1. ZrTaNb2N4 (space group P-6m2): PBEsol intrinsic resistivity at 300 K 24.1 μΩ-cm
2. TaVC₂ (space group P3̄m1), same cell size and shape as MoVC₂: revPBE D(E) averaged from about 0.2 eV below to about 0.2 eV above E_F 0.701 states/eV per atom, Fermi velocity averaged over the Fermi surface 3.316 10⁵ m/s
3. CsSnAs (space group P6₃mc): PET-MAD-S 1.6 (machine-learned potential) enthalpy of formation -0.49 eV/atom
4. VCl₂ (space group Fm3̄m): PBE volume per atom 20.2 A^3/atom
5. TaWN (space group P4/nmm): PET-OMAD-S (machine-learned potential) volume per atom 12.3 A^3/atom
6. MgZnO₂ (space group P3m1), [0001] axis strained uniaxially by +1.5%: rigid-ion Morse (force field) energy difference ΔE with respect to the unstrained lattice 0.627 meV per atom, σ (uniaxial, tension positive) 1.201 GPa
7. ScAgS₂ (space group P3m1): SCAN calculated band gap 1.86 eV
8. CaF₂ (space group Fm3̄m), [001] axis strained uniaxially by +0.5%: PBEsol+D3(BJ) volume per atom 13.0 A^3/atom; vs observed: unstrained CaF2 (Fm-3m): volume = 13.59 Å³/atom (298 K, diffraction)